| crystal | space group | system | theory | result | observed |
|---|---|---|---|---|---|
| fluorite-type PtSn2 | Fm-3m | - | DFT (PBE) | formation energy from the elements -0.44 eV atom⁻¹ | - |
| Mn3AlC | Pm-3m | -2.4% uniaxial strain along [110] | DFT (PBE) | magnetic moment per atom 0.77 μ_B/atom | Mn3AlC (Pm-3m): net moment = 0.72 μB/atom (extrapolated to 0 K, from the saturation magnetisation, on an induction-melted alloy) |